Computed values

| compound | symmetry | theory | volume per atom [Å^3/atom] | experiment |
|---|---|---|---|---|
| orthorhombic MoVSi2Ge2 | #39 | GGA-PBEsol | 13.7 | - |
| orthorhombic ZnHgS2 | #31 | r²SCAN | 22.5 | - |
| tetragonal Al4Ti2Hf | #139 | GGA-PBEsol | 16.7 | - |
| monoclinic SnHgAg2STe3 | #8 | r²SCAN | 31.3 | - |
| monoclinic TiLaO3 | #12 | r²SCAN | 15.1 | TiLaO3 (Pm-3m): volume 12.05 Å³/atom (diffraction) |
| La4Y6Pd3Pt | P1 | r²SCAN | 28.5 | - |
| tetragonal Al5ZnCo4 | #123 | r²SCAN | 11.9 | - |
| tetragonal Bi4PdRh | #123 | HSE | 25.3 | - |
| orthorhombic Sc2SbBi | #57 | r²SCAN | 26.8 | - |
| tetragonal Ru3OsTa12 | #139 | PET-OMat-S (machine-learned potential) | 17.1 | - |
| Cs4Co2Se3SF2 | Cm | r²SCAN | 23.8 | - |
| monoclinic IrFeV4Ta2 | #6 | r²SCAN | 14.2 | - |
| rhombohedral Sn2Sr3Ba3O2 | #166 | vdW-DF2 | 32.2 | - |
| CsCl-type CuPd | - | r²SCAN | 13.2 | volume 13.34 Å³/atom (diffraction) |
| trigonal In2AgAuNi | #156 | PET-OMat-S (machine-learned potential) | 19.6 | - |
| ZnInSiN3 | Cc | PET-MAD-S 1.6 (machine-learned potential) | 11.8 | - |
| orthorhombic TiLi2K2Se4 | #21 | MACE-MPA-0 (machine-learned potential) | 28.5 | - |
| orthorhombic Cu2AuI2Br2 | #35 | r²SCAN | 29.4 | - |
| monoclinic PtNi | #10 | EAM (force field) | 12.6 | - |
| Bi4SnSiO10 | Cm | MACE-MPA-0 (machine-learned potential) | 15.7 | - |
| tetragonal CoCrVNb | #139 | GGA-PBEsol | 12.9 | - |
| tetragonal PtCs2F4BrCl | #107 | PET-MAD-S 1.6+D3(BJ) (machine-learned potential) | 22.6 | - |
| monoclinic HgSn2SeTe2 | #5 | r²SCAN | 29.6 | - |
| hexagonal Rh3Mn3LaP4 | #187 | GGA-PBEsol | 13.3 | - |
| orthorhombic NiZn2MgO4 | #65 | PBEsol+U | 9.1 | - |
| HfZrVTe4Se2 | P1 | r2SCAN+D3(BJ) | 27.3 | - |
| trigonal IrRu2Sc3 | #164 | r²SCAN | 16.3 | - |
| SnHgS2 | P-3m1 | r²SCAN | 26.7 | - |
| Co2NiPt3Cu8 | C2 | MACE-MPA-0 (machine-learned potential) | 12.7 | - |
| Cu5Al2Si | I4/mmm | MACE-MPA-0 (machine-learned potential) | 12.6 | - |
| triclinic Os4Sb4Te3S | #1 | GGA-PBEsol | 21.2 | - |
| orthorhombic Ca2Cs4Cl4IBr3 | #38 | GGA-PBEsol | 37.2 | - |